| Compound | Space group | Case | Method | Remark | Result | measured |
|---|---|---|---|---|---|---|
| K2SbNbO6 | Pmm2 | - | LAK | doubtful: it includes the strain energy of another functional's geometry | ΔH_f -2.31 eV per atom | - |
| 2H-copper scandium oxide | P63/mmc | -2% biaxial strain in the (0001) plane | GGA-PBEsol | - | mean atomic volume 12.2 Å³/atom | unstrained CuScO2 (P63/mmc): volume = 12.79 Å³/atom (250 K, diffraction) |
| AlGaInP3 | P3m1 | +2% biaxial strain in the (0001) plane | WC | - | conduction-band effective mass 0.11 m_e | - |
| B4N3As | Pmm2 | - | GGA-PBEsol | - | unit-cell edge length a 2.746 Å; unit-cell parameter b 5.633 Å; unit cell dimension c 3.894 Å; ρ_calc 4.416 g/cc; average nearest-neighbor distance 1.646 Å; shortest B–neighbor distance in the first coordination shell 1.564 Å | - |
| AlSc3O6 | R3 | - | SevenNet-l3i5 (machine-learned potential) | - | bulk modulus K 178 GPa | - |
| ordered W0.5Mo0.5S3 | P4mm | - | r²SCAN | - | mean atomic volume 30.1 Å³/atom | - |
| TaHf6Si7 | C2/m | - | rSCAN | - | DOS within ~0.4 eV of E_F 0.307 states/eV per atom | - |
| Hf2ZrS6 | C2/m | - | PBE0@PBE | - | theoretical band gap 2.35 eV | - |
| HfZrN2 | P4/mmm | - | PET-OMat-S (machine-learned potential) | without LO-TO splitting | highest-frequency Γ mode without LO–TO splitting 486 cm^-1 | - |
| Na6Cl5I | Cmmm | +1% biaxial strain in the (001) plane | HSE06@PBE | - | theoretical band gap 5.64 eV | - |
| ZrSiC2 | P63mc | - | r²SCAN | - | theoretical band gap 0.93 eV | - |
| BaHfS3 | P3m1 | - | GGA-PBEsol | - | reciprocal of the direction-averaged inverse hole effective mass 0.825 m_e; shear modulus (VRH average) 22.56 GPa; VRH Young's modulus 60.94 GPa; C11 105.3 GPa; C12 76.02 GPa | - |
| CuAu-ordered Ga0.5Al0.5N | - | +3% shear strain between [110] and [001] | GW (G0W0 from PBE) | - | theoretical band gap 4.00 eV | - |
| ZrSi2O6 | C222 | +4.5% shear strain between [001] and [100] | PBE0@PBE | - | theoretical band gap 7.46 eV | - |
| Ti2CaSrO6 | P4mm | +3.6% biaxial strain in the (001) plane, other dimensions held | LDA | - | reciprocal of the direction-averaged inverse hole effective mass 1.474 m_e | - |
| RbCl (rubidium chloride) | Pm-3m | +1.2% biaxial strain in the (110) plane | GW (G0W0 from PBEsol) | - | theoretical band gap 7.59 eV | unstrained RbCl (NaCl type, Fm-3m): band gap = 8.2 eV |